According to r2SCAN+D3(BJ), ZrSn2S4Se2 (space group Cm) has an effective mass of electrons of 0.63 m_e.
At the HSE06 level, PbGe7SeTe7 (space group Cm) (-3% uniaxial strain along [100]) (remark: doubtful: the cell's symmetry or starting geometry may have kept it from a lower structure) shows a computed band-gap energy of 0.68 eV.
According to rVV10, C14H12N2S4 (space group P-1) (remark: doubtful) has a length of lattice vector a of 4.443 Å.
According to LDA, CsZnBi (space group P4/nmm) has a computed band-gap energy of 0.00 eV.
According to r2SCAN, SrBiSbB2O7 (space group R3) has a formation energy of -2.24 eV/atom.
According to rMS-RPBEl, La2RhIn4Ge2 (space group I4/mmm) has a density of states N(E) averaged over approximately E_F ± 0.2 eV of 0.413 states/eV per atom.
According to PBEsol+D3(BJ), C4H5Br3O3 (space group P-1) (pressurized to 6 GPa) (remark: doubtful) has a harmonic average of the effective mass of holes over crystal directions of 1.753 m_e.
At the r2SCAN level, HgSc2Zr (space group P4/mmm) shows a ρ of 6.985 g cm⁻³, an avg. NN distance r_NN of 3.085 Å, a length of lattice vector a of 3.315 Å, a unit cell dimension c of 8.256 Å and a mean distance between the mercury site and the 12 closest atoms of 3.136 Å.
According to rMGGAC, In5GaAs4Sb2 (space group Pmm2) (remark: doubtful: the run may have ended in a false, metastable or unconverged electronic or spin state) has a computed E_g (direct) of 0.893 eV.
According to PBEsol, BaScP2O8 (space group P-3m1) has a formation energy of -2.73 eV/atom.
According to LDA, C12H12Br4CuN2 (space group P-1) (remark: doubtful: it includes the strain energy of another functional's geometry) has a formation energy of -0.17 eV/atom.
According to LDA, ScCoSiC (space group Pmc2_1) (remark: doubtful: it includes the strain energy of another functional's geometry) has a formation energy of -0.20 eV/atom.
At the r2SCAN level, Cd2SiTe4 (space group I-42m) (keeping the Hg2SiTe4 lattice) shows a computed E_g (direct) of 2.021 eV.
At the PBEsol level, Nb6NiAg (space group Pm-3) shows a frequency of the lowest Γ-point optical mode (negative values denote imaginary frequencies) of 99.04 cm-1.
According to r2SCAN, VWO5 (space group C2/c) has a density of states N(E) averaged over approximately E_F ± 0.4 eV of 0.378 states/eV per atom.
At the r2SCAN level, Ba3Ca2Nb4O15 (space group P3m1) shows a harmonic average of the effective mass of holes over crystal directions of 1.602 m_e.
According to r2SCAN, SrNiF4 (space group Cmcm) has an atomic volume of 13.6 Å^3/atom.
According to r2SCAN, Mg3HgS2Se2 (space group R3m) has a ρ of 4.079 g cm⁻³, an avg. NN distance r_NN of 2.512 Å, a length of lattice vector a of 4.152 Å, a unit cell dimension c of 40.53 Å and a mean distance between the magnesium site and the 4 closest atoms of 2.533 Å.
In the lab, unstrained TiNiSi (Pnma) shows a volume of 13.19 Å³/atom (diffraction). According to PBEsol, orthorhombic TiNiSi (space group Pnma) (+2% uniaxial strain along [100]) has an atomic volume of 12.9 Å^3/atom.
At the MACE-MPA-0 (machine-learned potential) level, AgAuIn4 (space group Pmma) shows an atomic volume of 24.3 Å^3/atom.
According to HSE06, Ca2Ti2SnO8 (space group C2/m) has an atomic volume of 12.9 Å^3/atom.
At the HSE06 level, ordered HfIn0.8Al0.2 (space group P4/mmm) shows an atomic volume of 20.9 Å^3/atom.
According to LDA, SrPb2As2 (space group P-3m1) has a formation energy of -0.39 eV/atom.
In the lab, unstrained LaFeO3 (orthorhombic perovskite, Pnma) shows a saturation moment per atom of 0.0088 μB (single crystal, in a saturating field, weak ferromagnetic moment of canted antiferromagnet). At the r2SCAN level, LaFeO3 (space group Imma) (-0.8% biaxial strain in the (001) plane) shows a total magnetic moment per atom of 0.98 Bohr magnetons per atom.